Simulation summary

formula	space group	system	method	remark	result	expt.
V2NaO5	P-1	-	r²SCAN	-	shear modulus 32 GPa; Young's modulus 79 GPa	-
YCs3F6	Ia-3	-	r2SCAN+rVV10	-	volume 25.1 Å³/atom	YCs3F6 (I4/mmm): volume 23.21 Å³/atom (diffraction)
Li2Pt3P	P4332	-	RPBE	−0.30 eV on another face	adsorption energy of OH by RPBE -0.77 eV	-
Nb5Ge3	I4/mcm	-	GGA-PBEsol	-	volume 16.5 Å³/atom	-
NiZnP2S6	C2	-	HSE	-	calculated least direct gap 2.78 eV	-
Ga6InNi6Hf(11-20) slab	R-3m	-	r²SCAN	-	adsorption energy of whole CH4 in r2SCAN -0.31 eV	-
InTe-II	-	-	r²SCAN	-	density 6.66 g/cm³; cohesive energy 2.72 eV/atom; states at Fermi level 0.461 per eV per atom	InTe (tetragonal, I4/mcm): density 6.29 g/cm³
WAl2O6(110) slab	P4_2/mnm	slab: large	the study of adsorption in HSE06 (starting from r2SCAN's structures)	-	adsorption energy of CO by HSE06 -0.40 eV	-
Hf2Pb2Ge11O30	P-31m	-	r2SCAN+rVV10	-	volume 10.2 Å³/atom	-
NiLa2BaO5	Immm	-	r2SCAN+U	-	volume 15.5 Å³/atom	-
Ti2YCsO6	P4/mmm	-	r2SCAN+rVV10	-	volume 15.2 Å³/atom	-
Bi2Si2O7(010) slab	C2/m	-	GGA-PBEsol	-	surface energy 0.49 J/m2	-
sodalite-type Mg4P6N12S	-	-	r²SCAN	-	volume 12.3 Å³/atom	volume 12.37 Å³/atom (diffraction)
Li5AgAs2	I-42d	-	r2SCAN+rVV10	-	formation energy -0.65 eV/atom	-
Y9CN5F6	Cm	-	r²SCAN	-	bulk modulus 126 GPa	-
CuFe3(PO4)4	Pm	(010) surface	r2SCAN+U+rVV10	-	surface energy 0.62 J/m2	-
CuSi2N3(110) slab	Cmc2_1	-	r²SCAN	-	surface energy 1.71 J/m2	-
Sc15MnGdBa15O40	P1	-	r²SCAN	-	shear modulus 52 GPa; Young's modulus 135 GPa	-
ordered Ba0.5Sr0.5O	R-3m	-	HSE	-	calculated band gap 3.98 eV	-
Al2Zr6N(211) slab	Fm-3m	-	r²SCAN	-	work function 3.65 eV	-
PbSc2C MAX phase(10-11) slab	-	-	r²SCAN	-	work function 3.64 eV	-
PbICl	P4/nmm	(111) surface	r2SCAN+rVV10	-	surface energy 0.28 J/m2	-
TlGaO4H2	Cm	-	r2SCAN+rVV10, harmonic	-	lowest optical phonon at Γ (negative if imaginary) by r2SCAN 83 cm⁻¹; highest phonon at Γ without the LO shift by r2SCAN 2815 cm⁻¹; lowest phonon among the waves that double the cell (negative if imaginary) by r2SCAN 25 cm⁻¹; most imaginary phonon (negative, or 0 if there is none) by r2SCAN 0 cm⁻¹; top of the phonon spectrum by r2SCAN 3009 cm⁻¹; mean phonon frequency by r2SCAN 637 cm⁻¹	-
Be2La2O5	C2/c	-	r²SCAN	-	magnetic moment 0.00 μB/atom	-